Computed values

Task: estimate the DFT-r2SCAN result for RhIr2B3 (P6_3/mmc).
Answer: net spin moment 0.00 μ_B/atom

Q: What does DFT-r2SCAN give for NaGa4 (I4/mmm)?
A: The bulk modulus B is 52 GPa.

Q: What does DFT-r2SCAN give for Pb2HgCrO6 (P-1) (spin-restricted)?
A: The formation energy from the elements is -1.43 eV atom⁻¹.

Task: estimate the DFT-r2SCAN result for FeGe2S5 (C222_1).
Answer: volume 22.1 Å^3/atom

Task: estimate the r2SCAN+rVV10 result for NaPdPS4 (I4/mcm).
Answer: mass density 2.98 g/cm³, signed distance to the hull of all other phases (positive above) -13 meV per atom and crystal binding energy relative to isolated atoms 3.72 eV atom⁻¹

Task: estimate the r2SCAN+rVV10 result for Cs2PbF6 (P6_3mc).
Answer: mass density 5.46 g/cm³, signed distance to the hull of all other phases (positive above) 18 meV per atom and crystal binding energy relative to isolated atoms 3.80 eV atom⁻¹

Task: estimate the DFT-r2SCAN result for Li2CuAu3Sn2 (P3m1).
Answer: net spin moment 0.00 μ_B/atom

Task: estimate the DFT-PBEsol result for TlTeF5 (Pm).
Answer: formation energy from the elements -2.06 eV atom⁻¹

Experimentally, SrIn2S4 (Fddd) has a volume of 25.66 Å³/atom (diffraction).
Q: What does DFT-PBE give for SrIn2S4 (Cccm)?
A: The volume is 26.9 Å^3/atom.

Task: estimate the DFT-r2SCAN result for U3Si2 (P4/mbm).
Answer: max. atomic moment 2.13 Bohr magnetons, magnetisation μ_0M 0.00 T, absolute spin polarisation at the Fermi level 0.0 % and ferromagnetic stabilization energy relative to the lowest competing magnetic order -21 meV per magnetic atom

Q: What does r2SCAN+U give for Fe3Ti5O12 (P1)?
A: The formation energy from the elements is -2.73 eV atom⁻¹.

When CrF2 (P21/c) is measured, the ordered moment is 3.96 μB (for Cr, 4.2 K).
Q: What does r2SCANh give for CrF2 (Pbca)?
A: The max. atomic moment is 3.12 Bohr magnetons, the magnetisation μ_0M is 1.27 T and the ferromagnetic stabilization energy relative to the lowest competing magnetic order is 1 meV per magnetic atom.

Q: What does DFT-r2SCAN give for PtRhF6 (P-1)?
A: The shear modulus is 26 GPa and the Young's modulus E is 68 GPa.

Q: What does r2SCAN+U+rVV10 give for Rb3FeCl5 (Cmcm)?
A: The net spin moment is 0.00 μ_B/atom.

Task: estimate the r2SCAN+U result for Ra5Ni5F29 (P1) (remark: the magnetic order is undecided).
Answer: max. atomic moment 0.88 Bohr magnetons, magnetisation μ_0M 0.02 T and ferromagnetic stabilization energy relative to the lowest competing magnetic order 0.0 meV per magnetic atom

Task: estimate the derived from G0W0 with the Bethe-Salpeter equation (from r2SCAN) result for KPH2 (P2_1/m).
Answer: calculated abs(E_g,opt − 3.1 eV) 0.35 eV

Q: What does DFT-r2SCAN give for Li3AsSe4 (I-42m)?
A: The mass density is 3.57 g/cm³ and the crystal binding energy relative to isolated atoms is 3.05 eV atom⁻¹.

Q: What does DFT-r2SCAN give for NaSrFeF6 (P212121) (element: Na)?
A: The energy above the convex hull with all sodium removed is 8 meV per atom.

Q: What does DFT-r2SCAN give for TlPbBrCl2 (Cmcm)?
A: The ε_∞ (r2SCAN) is 4.55.

Q: What does DFT-r2SCAN give for SrWO4 (I4_1/amd)?
A: The volume is 16.9 Å^3/atom.

Task: estimate the DFT-r2SCAN result for RaAs2O6 (Fd-3m).
Answer: mass density 7.19 g/cm³ and crystal binding energy relative to isolated atoms 4.51 eV atom⁻¹

Task: estimate the r2SCAN+U result for CoCrO(AsO4) (C2/c).
Answer: largest altermagnetic splitting between spin-up and spin-down bands 0.56 eV, average altermagnetic spin splitting 0.098 eV and energy gain of the most stable altermagnetic configuration over the lowest non-altermagnetic one 7.5 meV per magnetic atom

Q: What does r2SCANh give for Cu2B6S3 (I4_122)?
A: The formation energy from the elements is -0.30 eV atom⁻¹.

Task: estimate the DFT-r2SCAN result for Rb2FeO4 (Pnma).
Answer: formation energy from the elements -1.56 eV atom⁻¹